First-principles data

La3ZnAlS7 (space group P63), lutetium on the lanthanum site, 1 in 12 | GGA-PBEsol | computed largest spacing between adjacent energy levels near the Fermi level: 2.134 eV | computed HOMO-LUMO gap: 2.134 eV
ordered Cd0.25Zn0.75Se (space group Pmm2), neutral antisite zinc on the cadmium sublattice, 32-atom cell | DFT-LDA | computed largest spacing between adjacent energy levels near the Fermi level: 0.755 eV | computed HOMO-LUMO gap: 0.755 eV [measured: Cd0.25Zn0.75Se (alloy, F-43m): band gap 2.46 eV (film, 15 K, photoluminescence)]
CaMg2AsSb (space group P3m1), neutral antimony monovacancy, 45-atom cell | optB88-vdW | computed largest spacing between adjacent energy levels near the Fermi level: 1.209 eV | computed HOMO-LUMO gap: 0.000 eV
NaSr3TaO6 (space group R-3c), neutral strontium monovacancy, 44-atom cell | HSE | computed largest spacing between adjacent energy levels near the Fermi level: 3.960 eV | computed HOMO-LUMO gap: 0.947 eV | total magnetic moment per cell: 2 Bohr magnetons | highest spin moment of any atom: 0.671 Bohr magnetons
In5GaP4As2 (space group P-4m2), Sb substituting for P (next to 4 In), 1 in 8 | r²SCAN | computed largest spacing between adjacent energy levels near the Fermi level: 0.535 eV | computed HOMO-LUMO gap: 0.535 eV
Pb4SnSeTe4 (space group R-3m), germanium on the tin site, 1 in 4 | DSH | computed largest spacing between adjacent energy levels near the Fermi level: 0.680 eV | computed HOMO-LUMO gap: 0.680 eV
tetragonal BaTiO3 (space group P4mm), sulfur on the oxygen site (next to 1 Ti), 16.7% S | GW (G0W0@r2SCAN) (remark: doubtful: the cell's symmetry or starting geometry may have kept it from a lower structure) | computed largest spacing between adjacent energy levels near the Fermi level: 1.740 eV | computed HOMO-LUMO gap: 1.740 eV [measured: undoped BaTiO3 (P4mm): band gap 3.2 eV]
ScZn3AlO6 (space group R3m) | evGW@r2SCAN | computed largest spacing between adjacent energy levels near the Fermi level: 5.069 eV | computed HOMO-LUMO gap: 5.069 eV
CaAl2S2Se2 (space group Cccm), neutral calcium monovacancy, 56-atom cell | HSE | computed largest spacing between adjacent energy levels near the Fermi level: 3.914 eV | highest spin moment of any atom: 0.103 Bohr magnetons
CsLiHgTe2 (space group I-4m2) | HSE | computed largest spacing between adjacent energy levels near the Fermi level: 1.478 eV | computed HOMO-LUMO gap: 1.478 eV
ordered Hf0.25Zr0.75S2 (space group P2/m), iodine on the sulfur site (site 2 of 4), 1 in 24 | rVV10 | computed largest spacing between adjacent energy levels near the Fermi level: 0.966 eV | computed HOMO-LUMO gap: 0.000 eV
α-Cs3Sb2Cl9 (space group P-3m1), germanium on the antimony site, 1 in 4 | HSE (remark: doubtful: the moment doesn't fit the electron count, so bands are partly filled on this k-mesh) | computed largest spacing between adjacent energy levels near the Fermi level: 1.931 eV | computed HOMO-LUMO gap: 0.000 eV | total magnetic moment per cell: 0.500 Bohr magnetons | highest spin moment of any atom: 0.154 Bohr magnetons [measured: undoped Cs3Sb2Cl9 (P-3m1): optical gap 2.86 eV (295 K, UV-vis absorption)]